DFT results

tetragonal LaIr<sub>2</sub>Ga<sub>2</sub> [I4/mmm, No. 139] | r2SCAN | atomic volume 18.8 A^3/atom
tetragonal CaAgGeSi<sub>2</sub> [I4mm, No. 107] | vdW-DF3-opt2 | atomic volume 19.6 A^3/atom
tetragonal Ni<sub>2</sub>ZrGe<sub>2</sub> [I4/mmm, No. 139] | PBEsol | atomic volume 14.4 A^3/atom
Al2In2PAsSb2 [Fmm2], -1% uniaxial strain along [100] | r2SCAN | atomic volume 27.8 A^3/atom
rhombohedral NaScTiPbO<sub>6</sub> [R3, No. 146] | r²SCAN+rVV10 | atomic volume 12.0 A^3/atom
rhombohedral LiAuH<sub>2</sub> [R-3m, No. 166], +3% uniaxial strain along [0001] | optB88-vdW | atomic volume 10.9 A^3/atom
tetragonal Mg<sub>2</sub>ZrTi [P4mm, No. 99] | PET-OMAD-S (machine-learned potential) | atomic volume 20.7 A^3/atom
tetragonal RuPdAs [P4/nmm, No. 129] | PBEsol | atomic volume 15.3 A^3/atom
rhombohedral BeZnSTe [R3m, No. 160], +0.8% uniaxial strain along [0001] | LDA | atomic volume 20.3 A^3/atom
YWB4 [P6/mmm] | r2SCAN | atomic volume 10.0 A^3/atom
orthorhombic K<sub>4</sub>Ca<sub>2</sub>Cd<sub>2</sub>Bi<sub>3</sub>Sb [Fmm2, No. 42] | LDA | atomic volume 33.2 A^3/atom
rhombohedral LiSc<sub>2</sub>TaO<sub>6</sub> [R3, No. 146], +2.25% biaxial strain in the (0001) plane | MACE-MPA-0 (machine-learned potential) | atomic volume 12.3 A^3/atom
orthorhombic Sc<sub>4</sub>GaN<sub>5</sub> [Immm, No. 71] | PET-OMAD-S (machine-learned potential) | atomic volume 10.8 A^3/atom
15R-SiC, -0.8% uniaxial strain along [11-20] | SevenNet-l3i5 (machine-learned potential) | atomic volume 10.4 A^3/atom [observed: unstrained SiC (P3m1): volume 10.34 Å³/atom (diffraction)]
orthorhombic PbSi<sub>3</sub>CGe<sub>3</sub> [Pmm2, No. 25], +1.2% biaxial strain in the (100) plane | GFN1-xTB (tight binding) | atomic volume 21.7 A^3/atom
monoclinic Ga<sub>4</sub>AlAs<sub>3</sub>N<sub>2</sub> [C2, No. 5] | r2SCAN | atomic volume 17.2 A^3/atom
trigonal Pt<sub>2</sub>ZrS<sub>3</sub>Se<sub>3</sub> [P3m1, No. 156], at 2 GPa | optPBE-vdW | atomic volume 21.1 A^3/atom
rhombohedral Ca<sub>2</sub>AuO<sub>2</sub>Br [R-3m, No. 166], -4.5% biaxial strain in the (0001) plane | vdW-DF3-opt2 | atomic volume 18.5 A^3/atom
trigonal AuAg [P-3m1, No. 164] | PET-OMat-S (machine-learned potential) | atomic volume 17.9 A^3/atom
tetragonal TaTe<sub>4</sub> [P4/mcc, No. 124], +1.6% uniaxial strain along [001] | HISS+SOC | atomic volume 29.7 A^3/atom [observed: unstrained TaTe4 (P4cc): volume 28.89 Å³/atom (diffraction)]
MgLi2SiSSe3 [Cm] | LDA | atomic volume 21.4 A^3/atom
monoclinic CdHgSTe [Cm, No. 8] | PBEsol | atomic volume 29.4 A^3/atom
monoclinic ZrS<sub>2</sub>Br<sub>2</sub> [C2/m, No. 12] | r²SCAN+D3(BJ)-ATM | atomic volume 26.6 A^3/atom
Hf4AuC2S [P-6m2] | HSE06 | atomic volume 15.7 A^3/atom
rhombohedral LaHBrI [R3m, No. 160] | r²SCAN+D3(BJ) | atomic volume 27.8 A^3/atom
trigonal AcScTeO<sub>6</sub> [P312, No. 149], +1% uniaxial strain along [0001] | PBEsol+D3(BJ) | atomic volume 14.4 A^3/atom
tetragonal Ti<sub>2</sub>CuPd<sub>5</sub> [I4/mmm, No. 139] | PBEsol | atomic volume 14.2 A^3/atom
LaHAt2 [P63/mmc] | PET-MAD-S 1.6+D3(BJ) (machine-learned potential) | atomic volume 32.3 A^3/atom
rhombohedral ScAl<sub>3</sub>N<sub>4</sub> [R3m, No. 160], +1.5% biaxial strain in the (0001) plane | PBEsol | atomic volume 11.6 A^3/atom
cubic MgNbCuNi [F-43m, No. 216] | r2SCAN | atomic volume 14.3 A^3/atom
monoclinic Ti<sub>10</sub>PbSi [C2/m, No. 12] | HSE06 | atomic volume 17.1 A^3/atom
cubic HfFeIrGa [F-43m, No. 216] | HSE06 | atomic volume 14.6 A^3/atom